Simulation summary

We ran rSCAN on Ag (Im-3m, cubic) and found that its density of states within about 0.2 eV of the Fermi energy is 0.269 states/eV per atom and its mean Fermi speed is 14.53 10⁵ m/s.
We ran r²SCAN on In3NAsSb (P3m1) and found that its density of states within about 0.4 eV of the Fermi energy is 0.127 states/eV per atom.
We ran PBEsol on NbP (I4_1md, tetragonal) (pressurized to 7.5 GPa) and found that its volume is 15.0 Å3/atom.
We ran PBE on Fe4GaS8 (F-43m, cubic) (remark: not the ground state) and found that its net magnetic moment μ is 0.54 μB/atom.
We ran rigid-ion Morse (force field) on ZnSnO3 (R3c, rhombohedral) (biaxial ε∥ = +1%, (0001) plane) and found that its total energy per atom referenced to zero strain is 2.266 meV per atom and its average in-plane normal stress (+ tensile, − compressive) is 3.250 GPa.
When LaIn2N3 (P-3m1, trigonal) is calculated with r²SCAN, the Voigt–Reuss–Hill shear modulus is 64.72 GPa, the Young's modulus (Voigt–Reuss–Hill average) is 170.3 GPa, the C11 is 251.6 GPa, the C12 is 112.4 GPa and the C13 is 94.37 GPa.
When Ruddlesden-Popper Sr2SnO4 (I4/mmm, tetragonal) (biaxial ε∥ = -1%, (100) plane) is calculated with B3LYP, the computed direct band gap is 5.425 eV. Measurements on unstrained Sr2SnO4 (Cmce) find an optical gap of 4.6 eV (roughly, at an unstated temperature, by optical absorption).
When ordered CdSn2S1.5Se1.5 (P2/m, monoclinic) is calculated with r²SCAN (remark: doubtful: the gap is so narrow that the bands may be crossed or inverted), the computed direct band gap is 0.215 eV.
We ran PBEsol on NiCu3 (C2/m, monoclinic) (biaxial ε∥ = +0.75%, (001) plane) and found that its longest center-to-vertex distance in the Cu coordination polyhedron is 2.527 Å and its perpendicular strain ε⊥ along the (001) normal is -0.908 %.
When Sn (I4/mmm, tetragonal) is calculated with PBEsol (remark: doubtful), the Voigt–Reuss–Hill shear modulus is 16.71 GPa, the Young's modulus (Voigt–Reuss–Hill average) is 43.84 GPa, the C11 is 56.46 GPa, the C12 is 28.78 GPa, the C13 is 26.76 GPa and the C33 is 73.62 GPa. When Sn (body-centred tetragonal, I41/amd) is measured, the shear modulus is 19 GPa. When Sn (β, I41/amd) is measured, the Young's modulus is 49.9 GPa (293 K).
We ran PBE on fcc Ni and found that its bulk modulus K is 199 GPa. As measured, Ni (Fm-3m) has a bulk modulus of 186 GPa (isothermal).
We ran PBE on Na2TeO3 (Pma2, orthorhombic) (uniaxial [100] strain of +1.5%, laterally clamped) and found that its hole effective mass (harmonic mean over directions) is 1.797 mₑ.
When ordered NbAs0.25P0.75 (Cc, monoclinic) (Cc ordering, 50% unlike pairs) is calculated with r²SCAN (remark: doubtful: it includes the strain energy of another functional's geometry), the total energy with respect to the C2-ordered phase is -1.113 meV per atom.
When VNiSi (F-43m) is calculated with PBEsol, the heat of formation is -0.35 eV per atom.
When BiSb3Se2Te4 (Cm, monoclinic) (biaxial ε∥ = -0.8%, (001) plane) is calculated with MACE-MPA-0 (machine-learned potential), the volume is 33.3 Å3/atom.
When GaBN2 (Pmm2, orthorhombic) (pressurized to 1.5 GPa) is calculated with r2SCAN+rVV10, the longest center-to-vertex distance in the N coordination polyhedron is 1.553 Å and the volumetric change is -3.528 %.